Calculated properties

At the r2SCAN level, the Si_{Ge} defect (site 2 of 2) in HfGe3O8 [C2/m, No. 12] (1/9 substitution) shows a calculated widest gap in the density of states around EF of 2.891 eV and a calculated energy gap between occupied and unoccupied states of 2.891 eV. According to r²SCAN+D3(BJ), the (100) surface of Sr2Cu3O5 [Cmmm] (5.8 Å film) has a density of states within about 0.2 eV of the Fermi energy of 0.280 states/eV per atom. At the optB86b-vdW level, a two-dimensional structure of AsP [P21/m, No. 11] (1-layer-thick film) shows a calculated energy gap of 1.51 eV. Measurements on bulk AsP (alloy, Cmce) find a band gap of 0.23 eV (FTIR absorption). At the PBEsol level, the neutral Ga_{Al} defect (site 2 of 6) in ScGaAl6N8 [Pm, No. 6] (supercell size: 32 atoms, reference: pure elements) shows a defect formation enthalpy ΔHf of 1.75 eV. At the HSE06 level, HgMg2ZnTe4 [Pmm2, No. 25] shows a hole effective mass (harmonic mean over directions) of 0.329 m0 and a mixing enthalpy with respect to Pmm2 HgZn3Te4 and Pmm2 HgMg3Te4 of 7.216 meV per atom. At the HSE06 level, the Hf_{Ti} defect (14-fold site) in Ti2Sn [P63/mmc, No. 194] (1/24 substitution) shows a density of states within about 0.4 eV of the Fermi energy of 0.428 states/eV per atom. At the SevenNet-l3i5+D3(BJ) (machine-learned potential) level, Ca2ScBiO6 [P21/c, No. 14] shows an E_f of -2.57 eV/atom. According to r2SCAN, a (1 0 0)-oriented surface of RbMoPO5Cl [P4/nmm, No. 129] (d_slab = 12.9 Å) has a net magnetization of 0.11 μB per atom. At the r2SCAN level, a sheet of WReS4 shows a cell length a of 3.244 Å, a length of lattice vector b of 5.516 Å, an average nearest-neighbor distance ⟨dNN⟩ of 2.388 Å, a thickness d from the bottommost to the topmost atom of 3.136 Å and a S–neighbour distance averaged over the 3 closest atoms of 2.403 Å. At the HSE06 level, sodium hexafluorotitanate (Na2TiF6) [P-31m, No. 162] shows a calculated energy gap of 7.19 eV. According to r²SCAN+rVV10, In2GaP2Sb [I-4m2, No. 119] has an average electron effective mass of 0.05 m0. At the PBEsol level, Hf2Zr2PtAu3 [I4mm] shows a bulk elastic modulus of 154 GPa. At the r2SCAN level, Fe4As4SbP3 [Cm, No. 8] shows an average volume per atom of 14.6 Å3/atom. According to LDA, BaAgSi [P63/mmc, No. 194] (remark: doubtful: it includes the strain energy of another functional's geometry) has an E_f of -0.35 eV/atom. At the r²SCAN+D3(BJ)-ATM level, a neutral Si vacancy (8-fold site) in CaZn4Si3 [P4/mmm] (32-atom cell, from the pure elements) shows a defect formation enthalpy ΔHf of 0.22 eV. According to r2SCAN, the As_{S} defect in a sheet of Re2SSeTe2 (1/6 substitution) has an energy of substitution of 1.42 eV.